SrLa2TaO6 in R-3, #148; DFT (PBEsol); atomic volume: 15.1 Å³ per atom
Sc8ZrC6 in R-3, #148, at 1.5 GPa; PET-OMat-S (machine-learned potential); atomic volume: 15.8 Å³ per atom
SrLa2Cu3Ag3 in P-62m; PET-MAD-S 1.6 (machine-learned potential); atomic volume: 23.1 Å³ per atom
SrYCuS2Se in Cmcm, #63; PET-OMat-S (machine-learned potential); atomic volume: 23.3 Å³ per atom
C12H8N2Te4 in P-1, #2; HSE06+D3(BJ); atomic volume: 12.5 Å³ per atom
ordered AlP0.4As0.2Sb0.4 in R3m, #160, R3m ordering, 14% unlike pairs; HSE06 hybrid DFT; atomic volume: 24.3 Å³ per atom
Na2LiCa6N3Se3 in C2/m, #12; DFT (PBEsol); atomic volume: 19.4 Å³ per atom
β-W-type Nb3In, uniaxial [110] strain of +0.75%; r2SCAN meta-GGA; atomic volume: 18.7 Å³ per atom [observed: unstrained Nb3In (Pm-3n): volume 18.64 Å³/atom (diffraction)]
ZrSnPt3Se10 in P3m1, #156; HSE06+D3(BJ); atomic volume: 21.1 Å³ per atom
S in Cmcm, #63; r2SCAN+D3(BJ); atomic volume: 23.7 Å³ per atom [observed: S (Fddd): volume 25.52 Å³/atom (diffraction)]
InAl3PAs3 in Pmm2, -0.8% uniaxial strain along [001]; MACE-MPA-0+D3(BJ) (machine-learned potential); atomic volume: 23.3 Å³ per atom
WCo2Ni in I-4m2; SevenNet-l3i5 (machine-learned potential); atomic volume: 11.9 Å³ per atom
Zr3Se2Te4 in P-3m1, #164; optB88-vdW; atomic volume: 29.8 Å³ per atom
SrMgAg2In2 in P-3m1, #164; r2SCAN+SOC; atomic volume: 24.8 Å³ per atom
Hf6Zn4CdSi in Cmmm, #65; r2SCAN meta-GGA; atomic volume: 18.1 Å³ per atom
MgLu2HfO6 in R3, #146; DFT (PBEsol); atomic volume: 12.3 Å³ per atom